Computed values

formula & symmetry & system & theory & remark & result & measured \\
\hline
Au3Al & I4/mcm & - & DFT (PBEsol) & - & density of states N(E) averaged over approximately EF ± 0.4 eV 0.260 states/eV per atom & - \\
MoSTe & R-3m & - & r2SCAN+rVV10 & - & density of states N(E) averaged over approximately EF ± 0.2 eV 0.247 states/eV per atom & - \\
SrO2 (strontium peroxide) & C2/c & shear strain of +1.5% between the [010] and [001] directions & HSE06 hybrid DFT & - & calculated minimum vertical band gap 5.409 eV; energy difference ΔE with respect to the unstrained lattice 0.420 meV atom⁻¹; shearing stress 0.548 GPa & - \\
orpiment (arsenic trisulfide) & - & -3.6% [001] uniaxial strain & MACE-MPA-0+D3(BJ) (machine-learned potential) & doubtful: it relaxed to a cell whose proportions differ from the given one's by over 8% & energy difference ΔE with respect to the unstrained lattice 7.794 meV atom⁻¹; applied uniaxial stress (σ > 0 for tension) -2.957 GPa & - \\
YMn2O6 & P-31m & - & r2SCAN meta-GGA & - & mean atomic volume 11.2 A^3/atom & - \\
rhombohedral perovskite LaNiO3 & - & +2.4% [1-100] uniaxial strain & r2SCAN meta-GGA & - & calculated energy band gap 0.00 eV & unstrained LaNiO3 (R-3c): band gap = 0 eV (a metal, no gap) \\
BiSc5Se6Te3 & P3m1 & - & r2SCAN+D3(BJ) & - & electron effective mass m* 1.13 m₀ & - \\
ZnGaAlSe4 & I-4 & on the lattice of ZnGaAlS4 & r2SCAN meta-GGA & - & average nearest-neighbor distance 2.347 Å; mean Se-site bond distance (CN = 3) 2.361 Å & - \\
Cs4In4As3P & P1 & - & DFT (PBEsol) & - & mean atomic volume 33.9 A^3/atom & - \\
Mg2Hf2SbAs & Cmcm & -0.5% biaxial strain in the (001) plane & r2SCAN-L & - & calculated energy band gap 0.00 eV & - \\
Ge4SSe3 & Pm & -2% uniaxial strain along [010] & r2SCAN+rVV10 & - & largest Se–ligand distance in the first coordination shell 2.576 Å; ⟨ε⊥⟩ 1.055 % & - \\
TaTiN & P4/nmm & - & HSE06 hybrid DFT & - & density of states N(E) averaged over approximately EF ± 0.2 eV 0.427 states/eV per atom & - \\
Li2HgGeS2Se2 & Fmm2 & (001) plane strained biaxially by +2% & SCAN+rVV10 & doubtful & mh* (harmonic average over directions) 0.589 m₀ & - \\
Ag2GeS3 & Cc & (001) plane strained biaxially by +3% & DFT (PBEsol) & - & lattice parameter a 6.902 Å; length of lattice vector b 12.46 Å; c-axis lattice parameter 6.500 Å; density ρ 4.796 g/cm^3; average nearest-neighbor distance 2.331 Å; d_min(Ag–first shell) 2.494 Å & unstrained Ag2GeS3 (orthorhombic, Cmc21): density = 4.82 g/cm³ (experimental) \\
Zr2NbFe2 & Immm & - & DFT (PBEsol) & without LO-TO splitting & maximum zone-center phonon frequency (no LO-TO splitting) 235 cm^-1 & - \\
Zn6Se5Te & P-3m1 & - & DFT (PBEsol) & - & calculated energy band gap 0.00 eV & - \\